- CuTe5 (Cmcm, no. 63): rev-vdW-DF2 mean atomic volume 29.1 Å³/atom
- (20-21) Rh3AlBi2 surface (P-62m, no. 189): DFT-r2SCAN work function Φ 4.35 eV
- Zn6Mn5Ge3N14 (P3, no. 143): DFT-r2SCAN mean atomic volume 11.4 Å³/atom
- (100) Sc2SnTe4 surface (Pnma, no. 62): DFT-r2SCAN IP 5.06 eV
- BeAl2O4 (Pnma): r²SCAN, at 300 K with vibrations mean atomic volume at T = 300 K (r²SCAN, lattice vibrations included) 8.23 Å³/atom; vs experiment: volume 8.14 Å³/atom (diffraction)
- NiO2 (C2/m, no. 12), gap: HSE06: Meep, on r²SCAN with the gap of HSE06 mask-induced best-focus difference between two pitches 10.3 nm, photomask dense-line image contrast 93.4 %
- Li2Mg7H8Te4 (I-4): DFT-r2SCAN crystallographic density Dx 2.79 g/cm^3, E_compound − E_competing phases 109 meV per atom, cohesion energy 2.56 eV atom⁻¹
- Y2CrO6 (P4_2/nnm, no. 134): DFT-r2SCAN mean atomic volume 13.5 Å³/atom
- YTaB4 (P6/mmm, no. 191), spin-orbit: if heavy: the Boltzmann equation for a metal (on r²SCAN's electron-phonon coupling, with PBEsol's spin-orbit correction) r2SCAN electron-phonon resistivity at 300 K, SOC-corrected where applicable 9.12 μΩ-cm, phonon-limited resistivity at 300 K along the most conductive direction (r2SCAN, with any spin-orbit correction) 7.67 μΩ-cm, maximum-to-minimum directional resistivity ratio from r2SCAN with any spin-orbit coupling correction 1.91, electron MFP at 300 K (r²SCAN, incl. SOC correction if any) 23.0 nm, Drude transport lifetime τtr at T = 300 K 26.8 fs, r2SCAN resistivity of a square wire of width 8 nm at 300 K, including any spin-orbit correction 24.3 μΩ-cm
- KInGaAlS4 (C2/c, no. 15), gap: HSE06, wavelength: 193, period: 100, width: 30, height: 150: r²SCAN with the gap of HSE06, with independent particles index of refraction of the film at 193 nm 2.31, Im(ñ) of the film at 193 nm 1.47
- rhombohedral BiFeO3 (R3c, no. 161): r²SCANh calculated band gap Eg 3.17 eV
- YSnS2 (R-3m): r²SCAN+rVV10 shear elastic modulus 17 GPa, Young's modulus (Y) 45 GPa